Computed values

crystal	symmetry	case	functional	result	experiment
trigonal Sb₂CuCS₂	P3m1, No. 156	-	HSE	density of states within about 0.2 eV of the Fermi level 0.302 states/eV per atom	-
UCu2P2	P-3m1	+0.75% biaxial strain in the (10-10) plane	PBEsol+SOC	density of states within about 0.2 eV of the Fermi level 0.961 states/eV per atom; largest spin moment on one atom 1.685 μB; largest orbital moment on one atom, in size 1.898 μB	unstrained UCu2P2 (P-3m1): ordered moment = 2 μB (for U)